- PtMg2Si (P6_3/mmc): LDA lattice constant a 4.246 Å, lattice constant c 8.393 Å; vs experimental value: a = 4.254, c = 8.542 Å (diffraction)
- Hf2Li6O7 (C2/c): PBE lattice constant a 10.43 Å, lattice constant b 5.980 Å, lattice constant c 10.18 Å, β of the conventional cell 100.4 °; vs experimental value: a = 10.416, b = 5.968, c = 10.159 Å (powder X-ray diffraction, on the paper's own axes)
- ordered Hf0.5Zr0.5N (P4/mmm): PBE lattice constant a 3.228 Å, lattice constant c 4.574 Å, density 10.37 g/cm³, mean distance to the nearest neighbour 2.283 Å, shortest distance between two atoms 2.283 Å
- LaNaO2 (I4_1/amd): PBE lattice constant a 4.817 Å, lattice constant c 11.54 Å; vs experimental value: a = 4.8, c = 11.29 Å (α-LiFeO2 type)
- LaAg2 (Imma): PBEsol lattice constant a 4.790 Å, lattice constant b 7.152 Å, lattice constant c 8.145 Å
- PdPtFe2 (Pmmm): PBEsol lattice constant a 2.673 Å, lattice constant b 3.716 Å, lattice constant c 5.351 Å, density 12.91 g/cm³, mean distance to the nearest neighbour 2.649 Å, shortest distance between two atoms 2.646 Å
- TiMg4N4 (P-43m), C_N defect, 25% C substitution: PBE lattice constant a 4.913 Å, mean distance from the doped site to its 5 nearest neighbours 2.237 Å, change in volume per atom 4.156 %
- MoSiC2 (R3m): PBE lattice constant a 3.112 Å, lattice constant c 16.75 Å, density 5.251 g/cm³, mean distance to the nearest neighbour 1.936 Å, shortest distance between two atoms 1.878 Å
- omega-WB2, C_B defect (site 1 of 3), 1 in every 32 substituted: PBEsol lattice constant a 2.993 Å, lattice constant c 13.98 Å, mean distance from the doped site to its 3 nearest neighbours 1.806 Å, change in volume per atom -0.361 %
- AlGa2AsSb2 (Cm): PBE lattice constant a 15.93 Å, lattice constant b 4.283 Å, lattice constant c 10.21 Å, density 4.810 g/cm³, mean distance to the nearest neighbour 2.578 Å, β of the conventional cell 105.9 °
- Bi2Mg2Ca (P-3m1): PBEsol lattice constant a 4.735 Å, lattice constant c 7.594 Å, density 5.706 g/cm³, mean distance to the nearest neighbour 2.987 Å, shortest distance between two atoms 2.915 Å; vs experimental value: a = 4.73, c = 7.68 Å (Al2CaSi2 type, X-ray diffraction), density 5.8 g/cm³ (Al2CaSi2 type, direct density measurement)
- AlAgTe2 (R3m): PBE lattice constant a 4.513 Å, lattice constant c 21.83 Å
- C15 Mo2Zr (Fd-3m), Ni_Mo defect, 1 in every 16 substituted: PBEsol lattice constant a 7.501 Å, mean distance from the doped site to its 6 nearest neighbours 2.632 Å, change in volume per atom -1.288 %
- GaInNAs (R3m), O_N defect, 1 in every 7 substituted: PBE lattice constant a 3.843 Å, lattice constant c 18.67 Å, mean distance from the doped site to its nearest neighbour 1.978 Å, change in volume per atom 1.165 %
- TaNb2MoAl12 (Pmmm): r²SCAN lattice constant a 3.823 Å, lattice constant b 7.630 Å, lattice constant c 8.483 Å
- AlNb (P-6m2): PBE lattice constant a 2.940 Å, lattice constant c 4.639 Å, density 5.734 g/cm³, mean distance to the nearest neighbour 2.874 Å, shortest distance between two atoms 2.874 Å